First-principles data

KSeO₂Br [P2₁/m]
functional: DFT-r2SCAN
volume per atom: 24 Å³ per atom

TaNb₃BC₃ [Cm]
functional: DFT-r2SCAN
volume per atom: 11 Å³ per atom

ordered PbSe₀.₂₅Te₀.₇₅ [Pmmm]
functional: DFT-HSE06
volume per atom: 33 Å³ per atom

AuCu₅ [P-62m]
functional: DFT-PBEsol
volume per atom: 12 Å³ per atom

Ca₂YLuCo₄Ge₄ [C2/m]
functional: DFT-PBEsol
volume per atom: 18 Å³ per atom

ordered ZnS₀.₂₅Se₀.₂₅Te₀.₅ [R3m]
functional: DFT-r2SCAN
volume per atom: 25 Å³ per atom

NiAs-type titanium monosulfide, uniaxial strain ∥ [1-100]: -2.4%
functional: DFT-HSE06
volume per atom: 14 Å³ per atom
expt.: unstrained TiS (P63/mmc): volume = 15.18 Å³/atom (diffraction)

ScW5 [Cmmm]
functional: DFT-PBEsol
volume per atom: 16 Å³ per atom

ordered Si₀.₅Ge₀.₂₅Sn₀.₂₅ [P3m1]
functional: GFN1-xTB (tight binding)
volume per atom: 25 Å³ per atom

LaSn2 [I41/amd]
functional: DFT-PBEsol
volume per atom: 30 Å³ per atom

body-centered tetragonal indium, uniaxial strain ∥ [110]: -0.8%
functional: vdW-DF2
volume per atom: 34 Å³ per atom
expt.: unstrained In (I4/mmm): volume = 26.14 Å³/atom (diffraction)

NaAg4Br5 [I4/mmm]
functional: DFT-r2SCAN
volume per atom: 25 Å³ per atom

AgTlGeBr₆ [P312]
functional: DFT-PBEsol
volume per atom: 32 Å³ per atom

ordered Fe₂Sb₀.₇₅As₀.₂₅ [I4mm]
functional: DFT-HSE06
volume per atom: 16 Å³ per atom

RbAlBrCl₅ [P1]
functional: DFT-r2SCAN
volume per atom: 34 Å³ per atom

Nb₄VN₅ [Amm2]
functional: DFT-PBEsol
volume per atom: 10 Å³ per atom